[PET-MAD-S 1.6 (machine-learned potential)] Mg3RbKGeP4 in P2, monoclinic: B_0 = 26 GPa
[r2SCAN] Tl2In2BrCl5 in P1: B_0 = 14 GPa
[PET-OMAD-S (machine-learned potential)] Zr3HfO in Pm-3m, cubic: B_0 = 125 GPa
[PET-OMAD-S (machine-learned potential)] Al6AsN5 in P31m, trigonal: B_0 = 164 GPa
[PBEsol] SnSc2O in R-3m, rhombohedral: B_0 = 112 GPa
[SevenNet-l3i5 (machine-learned potential)] Zn3Cd4S6Se in R3m, rhombohedral: B_0 = 57 GPa
[PET-MAD-S 1.6 (machine-learned potential)] AuAg3Ba4Sb4 in C2, monoclinic: B_0 = 44 GPa
[PBEsol] Ga4InP5 in R3m, rhombohedral: B_0 = 80 GPa
[PBEsol] Mo5PtAl2 in P-4m2: B_0 = 232 GPa
[LDA] NaCl-type strontia: B_0 = 105 GPa; vs lab value: bulk modulus 88 GPa (rocksalt, adiabatic)
[PET-MAD-S 1.6 (machine-learned potential)] AlKSiO4 in I-4, tetragonal: B_0 = 61 GPa; vs lab value: AlKSiO4 (P63): bulk modulus 58.6 GPa (powder, synchrotron X-ray diffraction to 6.1 GPa at room temperature)
[PET-OMAD-S (machine-learned potential)] Al3InP2SbAs in Cm, monoclinic: B_0 = 65 GPa
[PET-OMAD-S (machine-learned potential)] scandium(III) telluride (Sc2Te3) in C2/c, monoclinic: B_0 = 40 GPa
[PBEsol] Al3As2Sb in Imm2, orthorhombic: B_0 = 65 GPa
[PBEsol] Al2TeS2 in Cc: B_0 = 37 GPa
[PBEsol] Zn3Hg3Mg2Se8 in P3m1, trigonal: B_0 = 53 GPa
[HSE06] InCoPt2 in P4/mmm, tetragonal: B_0 = 179 GPa
[r2SCAN] AgPd in P-6m2, hexagonal: B_0 = 143 GPa
[PBEsol] Na3VS2Se2 in Cmm2: B_0 = 9 GPa
[HISS] GaZnBa in P-6m2, hexagonal: B_0 = 34 GPa
[MACE-MPA-0 (machine-learned potential)] SnCd2Pb4Te7 in R3m, rhombohedral: B_0 = 40 GPa
[PET-OMat-S (machine-learned potential)] AlNiPSe in R3m, rhombohedral: B_0 = 80 GPa
[PET-OMAD-S (machine-learned potential)] Be5STe4 in Imm2, orthorhombic: B_0 = 63 GPa
[PBEsol] In2Ga3P5 in R3m: B_0 = 75 GPa
[PBEsol] RuHf2Si2 in Immm, orthorhombic: B_0 = 191 GPa
[PET-OMat-S (machine-learned potential)] VWNb2C4 in Cm, monoclinic: B_0 = 298 GPa
[LDA] Hg3SrF8 in Pm-3m, cubic: B_0 = 119 GPa
[PBEsol] TaSc3Lu3O12 in R3, rhombohedral: B_0 = 170 GPa
[PET-OMat-S (machine-learned potential)] Ga2BaTe4 in Cccm, orthorhombic: B_0 = 18 GPa
[vdW-DF2] Fe4Si3Ge in Im-3m: B_0 = 176 GPa
[rVV10] TiV2SnS8 in P2/m: B_0 = 43 GPa
[HSE06] Sn2V2ZrHf in Cmcm, orthorhombic: B_0 = 138 GPa